compound; symmetry; expt.; theory; result
Y5Ru2; C2/c; formation enthalpy -191.1 kJ/mol (powder, direct synthesis calorimetry at 1473 K); r²SCAN; formation energy -0.3 eV per atom
Ca2ZrO4(11-1); C2/m; -; r²SCAN; surface energy 0.7 J/m²
Sr3Bi2Nb3O14; P-1; -; r²SCAN; formation energy -2.6 eV per atom
Rh2Pd3(01-15); R-3m; -; GGA-PBEsol; work function 5.3 eV